hybrid DFT (HSE06) run on trigonal Nb₂CN (P3m1, trigonal) finished: V/N = 13.4 Å³ per atom
CHGNet 0.3.0 (machine-learned potential) run on monoclinic TaAu₅ (C2/m, monoclinic), (001) plane strained biaxially by -1.5% (remark: doubtful: it relaxed to a cell whose proportions differ from the given one's by over 8%; without LO-TO splitting) finished: highest phonon wavenumber at q = 0 (without LO–TO splitting) = 128 1/cm
OFR2 run on orthorhombic Y₅SbP₄ (Immm, orthorhombic), [010], [001] shear strain component = +2.25% finished: electronic DOS in a window of about ±0.2 eV centered on the Fermi energy = 0.113 states/eV per atom
DFT (r2SCAN) run on tetragonal Hf₃SnO₈ (I4̄2m, tetragonal), (001) plane strained biaxially by +1.2% finished: calculated bandgap energy = 4.32 eV
MS-B86bl run on tetragonal CaInN (P4/nmm, tetragonal) finished: V/N = 18.7 Å³ per atom
hybrid DFT (HSE06) run on rhombohedral PbBi₂ZrO₆ (R3, rhombohedral) finished: calculated bandgap energy = 3.37 eV
hybrid DFT (HSE06) run on tetragonal AuGaSe₂ (P4₂/m, tetragonal), +2% (110) biaxial strain, out-of-plane dimension fixed finished: calculated smallest valence-to-conduction band gap at the same k-point = 3.803 eV
PET-MAD-S 1.6 (machine-learned potential) run on trigonal BaLa₂Se₃ (P3̄m1, trigonal) finished: formation energy = -2.30 eV/atom
SCAN run on MgZrZn (P4/nmm), +1.2% biaxial strain in the (001) plane finished: electronic DOS in a window of about ±0.2 eV centered on the Fermi energy = 0.590 states/eV per atom
r²SCAN+D3(BJ)-ATM run on SiO2 (P21/c), -2.4% biaxial strain in the (001) plane (remark: without LO-TO splitting) finished: highest phonon wavenumber at q = 0 (without LO–TO splitting) = 1210 1/cm; vs measured: unstrained SiO2 (rutile (stishovite), P42/mnm): highest zone-centre phonon 967 cm⁻¹ (Raman scattering)
mBEEF run on K2CdSnS4 (I-4), at 0.5 GPa finished: V/N = 29.1 Å³ per atom
DFT (r2SCAN) run on triclinic In₃GaS₄Te₂ (P1, triclinic) finished: volumetric mass density = 4.411 g/cc, mean NN distance = 2.418 Å, cell parameter a = 7.037 Å, lattice parameter b = 7.175 Å, lattice constant c = 7.785 Å, Ga–neighbour distance averaged over the 4 closest atoms = 2.389 Å
rMS-RPBEl run on monoclinic Mn₂VO₄ (C2/m, monoclinic) (remark: not the ground state) finished: net magnetization = 1.57 Bohr magnetons per atom
OFR2 run on InScAu2Si2 (P-6m2) finished: formation energy = -0.42 eV/atom
DFT-PBEsol run on orthorhombic Ca₃ZnO₄ (Cmmm, orthorhombic), -2.4% [001] uniaxial strain, lateral dimensions fixed (remark: without LO-TO splitting) finished: highest phonon wavenumber at q = 0 (without LO–TO splitting) = 531 1/cm
DFT (LDA) run on InSiTe2S (C2) (remark: doubtful: it includes the strain energy of another functional's geometry) finished: energy of mixing ΔE_mix (reference states: InSiTe₃ and InSiS₃, both in space group P3̄1m) = 14.96 meV per atom
hybrid DFT (HSE06) run on orthorhombic ZrAgAl (Amm2, orthorhombic) finished: electronic DOS in a window of about ±0.4 eV centered on the Fermi energy = 0.503 states/eV per atom
PET-OMat-S (machine-learned potential) run on SnSi2 (I41/amd), -2.25% biaxial strain in the (001) plane finished: V/N = 24.4 Å³ per atom
DFT-PBEsol run on orthorhombic Sr₂MnO₃ (Immm, orthorhombic) finished: electronic DOS in a window of about ±0.2 eV centered on the Fermi energy = 0.186 states/eV per atom, near-EF spin polarization = -21.94 %, Hill-averaged shear modulus GH = 65.81 GPa, Young's modulus (Voigt–Reuss–Hill average) = 162.2 GPa, largest local magnetic moment (spin contribution) = 2.742 Bohr magnetons, νH = 0.233
mBEEF run on half-Heusler TiPtGe (F-43m), +1.5% uniaxial strain along [110], other dimensions held finished: strain energy = 2.834 meV per atom, applied uniaxial stress (σ > 0 for tension) = 3.913 GPa
DFT-PBEsol run on monoclinic InGa (P2₁/m, monoclinic) finished: volumetric mass density = 7.042 g/cc, mean NN distance = 2.934 Å, cell parameter a = 3.195 Å, lattice parameter b = 4.097 Å, lattice constant c = 6.670 Å, lattice parameter β (conventional cell) = 94.71 °
HSE06+D3(BJ) run on monoclinic TiZrSnS₆ (Cm, monoclinic) finished: calculated smallest valence-to-conduction band gap at the same k-point = 1.339 eV
DFT (r2SCAN) run on Al2LaCu (F-43m) finished: volumetric mass density = 5.372 g/cc, mean NN distance = 2.953 Å, cell parameter a = 6.819 Å, average nearest-neighbor distance at the 8-coordinate Al site = 2.953 Å
DFT (r2SCAN) run on tetragonal RbNa₂SbO₄ (I4̄2m, tetragonal), (001) plane strained biaxially by +3% (remark: without LO-TO splitting) finished: highest phonon wavenumber at q = 0 (without LO–TO splitting) = 705 1/cm